DFT results

| compound | space group | system | observed | functional | remark | result |
|---|---|---|---|---|---|---|
| RbCoCl3 | P4/mmm | - | - | r2SCAN+rVV10 | - | crystal density 3.64 g/cm3; energy relative to the most stable decomposition products 51 meV/atom; energy of cohesion 3.51 eV/atom |
| NaAg2RhF6 | Fm-3m | - | - | DFT-r2SCAN | - | crystal density 5.57 g/cm3; energy relative to the most stable decomposition products 70 meV/atom; energy of cohesion 3.52 eV/atom |
| CsTlCl$_2$ | Imma | - | - | r2SCAN+rVV10 | - | E$_f$ -1.76 eV/atom |
| TlScZrS6 | C2/m | - | - | r2SCAN+rVV10 | - | crystal density 4.48 g/cm3; energy relative to the most stable decomposition products 36 meV/atom; energy of cohesion 4.76 eV/atom |
| MnRhIr$_2$Si$_2$ | P2$_1$/m | - | - | DFT-r2SCAN | - | volume 13.9 Å3/atom |
| caesium nitrite (CsNO$_2$) | Cm | - | - | r2SCAN+rVV10 | - | magnetization M 0.00 μB per atom |
| YCo$_9$Si$_4$ | I4/mcm | - | net moment = 0.114 μB/atom (roughly, at 2 K, from an Arrott plot of magnetisation, on a polycrystal) | DFT-r2SCAN | the magnetic order is undecided | magnetization M 0.72 μB per atom |
| CrNi$_4$Cu$_2$Sb | I4/mmm | - | - | DFT-PBE | - | magnetization M 0.47 μB per atom |
| Cs$_5$Co$_2$F$_{12}$ | R3m | - | - | r2SCAN+U | - | volume 20.3 Å3/atom |
| KPdRhF$_6$ | Pmmm | - | - | DFT-HSE06 | - | E$_f$ -1.89 eV/atom |
| SrRhSi3 | I4mm | no spin | - | DFT-PBE | - | crystal density 4.97 g/cm3; energy of cohesion 4.80 eV/atom; DOS at the Fermi level 0.36 per eV per atom |
| Tl$_2$CaSnTe$_4$ | I$\bar{4}$2m | - | - | r2SCAN+rVV10 | - | volume 33.6 Å3/atom |
| InSb | P-3m1 | - | InSb (F-43m): formation enthalpy = -30.5 kJ/mol (298.15 K) | r2SCAN+rVV10 | - | E$_f$ -0.15 eV/atom |
| dilithium iron disulfide (Li$_2$FeS$_2$) | P3m1 | - | - | DFT-r2SCAN | - | crystal density 2.73 g/cm3; energy relative to the most stable decomposition products 65 meV/atom; energy of cohesion 3.81 eV/atom |
| HgCdPCl$_2$ | C2/m | - | - | DFT-r2SCAN | - | crystal density 5.74 g/cm3; energy of cohesion 2.31 eV/atom |
| FeSbO4 | P2/c | - | - | DFT-r2SCAN | - | magnetization M 0.00 μB per atom |
| Mn$_4$TaS$_8$ | C2/m | - | - | DFT-r2SCAN | the magnetic order is undecided | magnetization M 0.08 μB per atom |
| 1T-niobium(IV) telluride | P$\bar{3}$m1 | - | NbTe2 (C2/m): volume = 26.20 Å³/atom (diffraction) | r2SCAN+rVV10 | - | volume 27.2 Å3/atom |
| Li$_2$VIO$_7$ | P$\bar{1}$ | - | - | r2SCAN+U | - | shear modulus 38 GPa; elastic modulus (E) 97 GPa |
| CrMn | Pm$\bar{3}$m | - | - | DFT-r2SCAN | - | maximum magnetic moment on an individual atom 3.72 Bohr magnetons; magnetisation μ$_{0M}$ 0.30 T; absolute spin polarisation at the Fermi level 2 % |
| ThTiO$_4$ | I4$_1$/a | - | - | DFT-r2SCAN | - | crystal density 7.27 g/cm3; energy of cohesion 7.41 eV/atom |
| PtI2 | P-1 | - | - | DFT-HSE06 | - | theoretical direct band gap 1.96 eV |
| W₂Br₃Cl₃ | #38 | - | - | r2SCAN+U+rVV10 | - | E$_f$ -0.84 eV/atom |
| Ti$_5$As$_6$ | Cmc2$_1$ | - | - | DFT-r2SCAN | - | volume 18.5 Å3/atom |
| Ba$_2$B$_7$O$_8$N$_3$ | C2 | - | - | DFT-r2SCAN | - | E$_f$ -2.42 eV/atom |
| CoIr | P4/mmm | - | - | DFT-PBEsol | - | maximum magnetic moment on an individual atom 0.85 Bohr magnetons; magnetisation μ$_{0M}$ 0.45 T; absolute spin polarisation at the Fermi level 12 %; lowest energy among non-FM spin configurations, referenced to FM 9 meV per magnetic atom |
| Rb$_2$AuAs | Cmcm | - | - | DFT-r2SCAN | - | magnetization M 0.00 μB per atom |
| MgCm$_2$TiO$_6$ | R$\bar{3}$ | - | - | DFT-HSE06 | - | theoretical band gap E$_g$ 4.89 eV |
| Ge(SeO$_3$)$_2$ | P2$_1$/c | - | band gap = 5.27 eV (powder, optical diffuse reflectance) | DFT-PBE | - | theoretical band gap E$_g$ 3.19 eV |
| Mn2SiO4 | I-42d | - | Mn2SiO4 (tephroite, Pnma): density = 4.11 g/cm³ | r2SCAN+U | - | crystal density 3.88 g/cm3 |
| Heusler Ni$_2$MnAl | - | - | - | DFT-PBE | - | maximum magnetic moment on an individual atom 3.28 Bohr magnetons; magnetisation μ$_{0M}$ 0.99 T; absolute spin polarisation at the Fermi level 31 %; lowest energy among non-FM spin configurations, referenced to FM 70 meV per magnetic atom |
| silylsodium (NaSiH$_3$) | Pnma | - | - | DFT-HSE06 | - | theoretical direct band gap 2.56 eV |